Simulation summary

chalcopyrite copper aluminum ditelluride was studied in HSE, where its calculated minimum vertical band gap equals 1.935 eV. In experiments on it, the band gap is 2.06 eV.
A free-standing 2D crystal of InGaS₂ (space group R3m) (2-layer) was studied in HSE06@PBE, where its calculated minimum vertical band gap equals 2.309 eV.
Li₂LuCl₅(100) surface (space group I4/m) (8.1 Å thin film) was studied in HSE06@PBE, where its calculated minimum vertical band gap equals 5.279 eV.
The (001) surface of alpha-cristobalite SiO2 (space group P41212) (10.6 Å film) was studied in HSE06@PBE, where its calculated minimum vertical band gap equals 5.629 eV. When bulk SiO2 (P42/mnm) is measured, the optical gap is 8.75 eV (single crystal, 290 K, optical absorption threshold).
GeSi₅ (space group I-4m2) was studied in LDA, where its calculated minimum vertical band gap equals 0.518 eV.
A film with its surfaces parallel to the (111) planes of lithium telluride (≈11 Å thick, Li → In substitution at the outermost Li sites) was studied in GGA-PBE, where its calculated minimum vertical band gap equals 1.900 eV.
A free-standing 2D crystal of Sb₂SeTe₂ (space group R3m) (2-layer) was studied in PBE+D3(BJ), where its calculated minimum vertical band gap equals 0.395 eV. When bulk Sb2SeTe2 (alloy, R-3m) is measured, the band gap is 0.42 eV (98 K, FTIR).
Within GGA-PBE, trigonal lithium niobate(11-20) surface (7.7 Å thin film) is found to have a calculated minimum vertical band gap of 2.859 eV. As measured, bulk LiNbO3 (R3c) has a smallest direct gap of 4.0 eV (single crystal, 298 K, direct transition).